Simulation summary

LAK run on tetragonal Fe₄Co₃Pt (space group P4/mmm, No. 123) finished: D(E) averaged from about 0.2 eV below to about 0.2 eV above EF = 0.395 states/eV per atom, spin polarization around the Fermi energy = -39.52 %, max. atomic spin moment ms = 3.199 μB
PBEsol run on orthorhombic ZnIn₂Se₄ (space group Aem2, No. 39) finished: conduction-band effective mass = 0.09 m0
PET-OMAD-S (machine-learned potential) run on B1 InN finished: G_VRH = 99.69 GPa, isotropic Young's modulus in the Voigt–Reuss–Hill (VRH) scheme = 250.7 GPa, stiffness matrix element C11 = 270.5 GPa, stiffness matrix element C12 = 122.7 GPa, stiffness matrix element C44 = 121.8 GPa, Poisson's ratio νH in the Hill approximation = 0.257
PBEsol run on ScCu3In2O6 (space group C2/m), +1.5% uniaxial strain along [010] finished: cell length a = 11.60 Å, lattice constant b = 3.323 Å, length of lattice vector c = 9.458 Å, theoretical density = 5.773 g/cm³, mean NN distance = 1.906 Å, minimum first-shell coordination distance d_min of O = 1.817 Å
MACE-MPA-0 (machine-learned potential) run on CsCl-type AuZn finished: G_VRH = 14.92 GPa, isotropic Young's modulus in the Voigt–Reuss–Hill (VRH) scheme = 42.98 GPa, stiffness matrix element C11 = 122.0 GPa, stiffness matrix element C12 = 118.2 GPa, stiffness matrix element C44 = 41.15 GPa, Poisson's ratio νH in the Hill approximation = 0.440 [expt.: C11 = 147.4 GPa (single crystal, experiment), C12 = 133.9 GPa (single crystal, experiment), C44 = 66.6 GPa (single crystal, 0 K, resonant ultrasound spectroscopy)]
PBE run on trigonal GaSc₅N₆ (space group P3̄m1, No. 164) (remark: doubtful: the gap is so narrow that the bands may be inverted) finished: conduction-band effective mass = 0.28 m0
PBE run on HfZrSnSe₆, 2D slab finished: heat of formation = -0.96 eV/atom
PBEsol run on orthorhombic ordered PbS₀.₇₅Se₀.₂₅ (space group Imma, No. 74) finished: theoretical density = 7.915 g/cm³, mean NN distance = 2.939 Å, cell length a = 5.950 Å, lattice constant b = 5.950 Å, length of lattice vector c = 23.80 Å
PET-OMat-S (machine-learned potential) run on ZrTa2Nb2N5 (space group R-3m) (remark: without LO-TO splitting) finished: maximum zone-center phonon frequency (no LO-TO splitting) = 520 cm⁻¹
PBEsol run on InAlSb2 (space group P3m1), +2% uniaxial strain along [11-20], other dimensions held (remark: without LO-TO splitting) finished: maximum zone-center phonon frequency (no LO-TO splitting) = 300 cm⁻¹
r2SCAN run on Sr4Hf3O10 (space group I4/mmm) finished: volume per atom = 14.5 Å^3/atom
revPBE+D3 run on trigonal Mg₆S₃Te₂Se (space group P31m, No. 157) finished: volume per atom = 26.3 Å^3/atom